Simulation summary

Bi3FeMo2O12 (C2/c) was studied in HSE06 (remark: in its own antiferromagnetic order), where its magnetization M equals 0.00 μ_B/atom.
Y5Pb3 (P63/mcm) was studied in LDA, where its magnetization M equals 0.00 μ_B/atom.
Within HSEsol, cubic Gd2O3 is found to have a magnetization M of 0.00 μ_B/atom.
rock-salt EuSe (Fm-3m) was studied in PBE, where its magnetization M equals 3.49 μ_B/atom. Experiment gives it a saturation moment per atom of 3.35 μB (0 K).
tetragonal UAs2 (P4/nmm) was studied in LAK (remark: in its own antiferromagnetic order), where its magnetization M equals 0.00 μ_B/atom.
trigonal Mn2ZnAs2 (P-3m1) was studied in r2SCAN+D3 (remark: D3 may have made this false; in its own antiferromagnetic order), where its magnetization M equals 0.00 μ_B/atom.
Within r2SCAN+D4, cubic Co2FeSi (Fm-3m) is found to have a magnetization M of 1.50 μ_B/atom. Experiment gives it a saturation moment per atom of 1.48 μB (1.8 K, SQUID magnetometry).
Within PBE, W5Si3-type Cr5Si3 is found to have a magnetization M of 0.00 μ_B/atom.
filled skutterudite CeRu4P12 was studied in r2SCAN-L, where its magnetization M equals 0.00 μ_B/atom.
Within rVV10, tetragonal CeCoIn5 (P4/mmm) is found to have a magnetization M of 0.10 μ_B/atom.
MnP-type IrSi was studied in r2SCAN0, where its magnetization M equals 0.00 μ_B/atom.
awaruite (FeNi3) was studied in optB86b-vdW, where its magnetization M equals 1.19 μ_B/atom. In the lab, FeNi3 (Pm-3m) shows a saturation moment per atom of 1.2 μB (Cu3Au type, ordered, approximate).
Within revPBE, MoBr3 (Pmmn) (remark: it relaxed far from the starting structure; in its own antiferromagnetic order) is found to have a magnetization M of 0.00 μ_B/atom.
Within HSE06+D3, orthorhombic LaNi12B6 (Cmc2_1) is found to have a magnetization M of 0.05 μ_B/atom.
Within vdW-DF-cx, cubic HoIr (Pm-3m) (remark: 4f moments left out) is found to have a magnetization M of 0.00 μ_B/atom.
Within r2SCAN+D4, half-Heusler TiNiSb (remark: in its own antiferromagnetic order) is found to have a magnetization M of 0.00 μ_B/atom.